First-principles data

## K3TeO3F3 (R3), +3% biaxial strain in the (0001) plane
HSE06+BSE results
binding energy of the lowest direct exciton: 2.634 eV
energy of the lowest bright exciton: 2.989 eV

## intermetallic Sc2TiIn (P4/mmm, no. 123), on the lattice of Sc2ZrIn
DFT-PBEsol results
bulk modulus: 60 GPa

## strontium phosphide SrP (P63/mmc, no. 194), started as wurtzite
PET-OMAD-S (machine-learned potential) results
volume: 35.6 Å³ per atom
observed: SrP (P-62m): volume 28.14 Å³/atom (diffraction)

## Mn3Cr5 (Im-3m)
DFT-r2SCAN results
density of states within about 0.2 eV of the Fermi level: 1.304 states/eV per atom

## Ni3Ag2Al (C2/m)
DFT-PBEsol results
lowest optical phonon at the zone centre (negative if imaginary): 105.6 cm⁻¹

## intermetallic MoCoPt2 (Pmm2, no. 25), spins up-up-down-down
AM05 results
density of states within about 0.4 eV of the Fermi level: 1.056 states/eV per atom
largest spin moment on one atom: 1.599 μB
energy relative to the parallel start: 20.45 meV per Co atom

## niobium tungsten molybdenum selenide Nb2WMoSe8 (Pmm2, no. 25), +1.5% uniaxial strain along [100]
optB88-vdW results
density of states within about 0.4 eV of the Fermi level: 0.437 states/eV per atom
energy relative to the unstrained cell: 1.999 meV/atom
uniaxial stress, positive in tension: 1.883 GPa

## hcp Ru (P63/mmc), +0.75% uniaxial strain along [11-20]
DFT-r2SCAN results
lattice constant a: 2.710 Å
lattice constant c: 4.258 Å
density: 12.34 g/cm³
mean distance to the nearest neighbour: 2.641 Å
shortest distance from Ru to its first shell of neighbours: 2.641 Å
longest distance from Ru to its first shell of neighbours: 2.729 Å
observed: unstrained Ru (P63/mmc): density 12.36 g/cm³ (298 K, X-ray); unstrained Ru (hexagonal, P63/mmc): a = 2.706, c = 4.281 Å